Simulation summary

Ag10P2S8I3Cl (space group Cm) was studied in r²SCAN, where its CBM effective mass equals 0.22 m₀.

The neutral gallium vacancy in GaSb (supercell size: 32 atoms) was studied in GGA-PBE, where its mean outward NN displacement Δr around the defect equals -0.364 Å and its maximum atomic displacement in the host lattice equals 0.364 Å.

Within MACE-MPA-0 (machine-learned potential), AuMn3Pd2 (space group Cmmm) (remark: doubtful: it relaxed to a cell whose proportions differ from the given one's by over 8%) is found to have a Hill-averaged shear modulus GH of 31.14 GPa and a Hill Young's modulus EH of 86.78 GPa.

InAl2P2As (space group Imm2) was studied in HSE, where its calculated band-gap energy equals 2.00 eV.

Hf2ZrSi3N8 (space group P1) was studied in GGA-PBE (remark: doubtful: it includes the strain energy of another functional's geometry), where its formation energy per atom equals -1.13 eV per atom.

Within GGA-PBEsol, the neutral yttrium vacancy in M'-O4TaY (24-atom simulation cell, with respect to the elemental phases) is found to have a formation energy of 14.88 eV.

an AsFe2S2Sb(001) slab (space group P-1) (d_slab = 10.8 Å) was studied in revPBE (remark: doubtful: it includes the strain energy of another functional's geometry), where its γ_surf equals 0.84 J/m^2.

NNbTa (space group P3m1) was studied in GGA-PBEsol, where its θD from elastic constants equals 462.9 K.

a FeB-type SiTi(100) slab (d_slab = 13.1 Å) was studied in GGA-PBE, where its mean nearest-neighbour (NN) spacing equals 2.468 Å, its extent of the slab's atomic coordinates along the surface normal equals 11.42 Å and its minimum interatomic distance equals 2.381 Å.

Within GGA-PBEsol, Ge substituting for Al (next to 10 Al and 2 Ni) in NiAl3 (space group Cmmm) (1 in 24) is found to have a DOS near EF (about ±0.4 eV) of 0.423 states/eV per atom.

Within HSE03, a neutral antimony-on-bismuth antisite in Bi3SbY4 (space group Pm-3m) (supercell size: 32 atoms) is found to have a calculated energy of the lowest unoccupied state relative to the highest occupied state of 0.000 eV.

The (001) surface of rock-salt YAs (space group Fm-3m) (17.5 Å film) was studied in GGA-PBE, where its mean nearest-neighbour (NN) spacing equals 2.880 Å, its extent of the slab's atomic coordinates along the surface normal equals 14.70 Å and its minimum interatomic distance equals 2.817 Å.

an AgF2H(11-20) slab (space group R-3m) (d_slab = 5.6 Å) was studied in HSE03, where its calculated direct band gap equals 3.694 eV.

The (010) surface of monoclinic ZrO2 (space group P21/c) (10.4 Å film) was studied in HSE (remark: doubtful: the cell's symmetry or starting geometry may have kept it from a lower structure), where its electron affinity χ equals 1.43 eV. In experiments on ZrO2 (phase not stated), the electron affinity is 2.5 eV.

MnNb2P2Ti (space group Pmn21) was studied in MACE-MPA-0 (machine-learned potential), where its mean atomic volume equals 14.1 Å3/atom.

Within PBE+D3(BJ), a (11-20) film of GaAlPSb (about 8 Å thick (on the ordered crystal's own axes), with N for the outermost Sb) is found to have a calculated direct band gap of 1.309 eV.

α-AgF2 (space group Pbca) was studied in LDA, where its DOS near EF (about ±0.4 eV) equals 0.560 states/eV per atom.

Within GGA-PBEsol, a cadmium-on-indium substitution (5-fold site) in gamma-In2Se3 (space group P61) (on 1 of 12 sublattice sites) is found to have a lattice parameter along the a axis of 7.121 Å, a lattice constant c of 19.34 Å, a mean dopant-site bond length (CN = 5) of 2.748 Å and a volume change per atom of -1.180 %.

a zinc-blende BP(110) slab (d_slab = 11.2 Å) was studied in GGA-PBEsol (remark: doubtful: the gap is so narrow that the bands may be crossed or inverted), where its calculated band-gap energy equals 0.13 eV. Measurements on bulk BP (F-43m) find a band gap of 2.1 eV (indirect).

A two-dimensional structure of BiSbSeTe2 (space group P2/m) (N = 2 layers) was studied in PBEsol+D3(BJ), where its ionization potential equals 5.01 eV.

AlNbRu2 (space group P4/mmm) was studied in PET-MAD-S 1.6 (machine-learned potential), where its bulk modulus B equals 207 GPa.

an AlCuH4(100) slab (space group Cmmm) (d_slab = 11.8 Å) was studied in WC, where its DOS near EF (about ±0.2 eV) equals 0.055 states/eV per atom.

A zinc-on-aluminum substitution (next to 4 Al and 8 Pt) in Al3Pt5 (space group Pbam) (on 1 of 12 sublattice sites) was studied in GGA-PBEsol, where its DOS near EF (about ±0.4 eV) equals 0.245 states/eV per atom.

A neutral interstitial hydrogen atom in CHf5N4 (space group R-3m) (supercell size: 30 atoms) was studied in GGA-PBE, where its DOS near EF (about ±0.4 eV) equals 0.250 states/eV per atom.

A two-dimensional structure of ordered Na0.5Li0.5NbBr6 (space group Pc) (N = 2 layers) was studied in LDA (remark: doubtful), where its ionization potential equals 6.65 eV.

Within rev-vdW-DF2, WMoTe4 (space group P-6m2) is found to have an elastic modulus C13 of 11.83 GPa, an elastic modulus C33 of 46.76 GPa, an elastic modulus C44 of 20.83 GPa and an isotropic Poisson ratio (VRH) of 0.185.

Ca2O4Sn (space group Pbam) was studied in r2SCAN+rVV10, where its mean atomic volume equals 12.9 Å3/atom. Experimentally, it has a volume of 13.02 Å³/atom (diffraction).

an ordered Mg0.5Zn0.5O(010) slab (space group Cm) (d_slab = 4.9 Å) was studied in SevenNet-0 (machine-learned potential), where its γ_surf equals 1.16 J/m^2.

Within HSE, the (010) surface of Cu2SnS3 (space group Cc) (11.4 Å film) is found to have an ionization potential of 5.62 eV. When Cu2SnS3 (Cc) is measured, the ionisation energy is 5.18 eV (powder, photoemission yield spectroscopy).

Within SevenNet-l3i5 (machine-learned potential), ordered Ge0.5SiSn0.5C (space group P3m1) is found to have a formation energy per atom of 0.41 eV per atom.

Within SevenNet-0 (machine-learned potential), AsIn3PSb (space group Imm2) (remark: without LO-TO splitting) is found to have a top zone-centre optical mode of 274 cm-1.

Within optB88-vdW, a neutral Se interstitial in 1T-PtSe2 (space group P-3m1) (27-atom cell) is found to have a DOS near EF (about ±0.4 eV) of 0.376 states/eV per atom.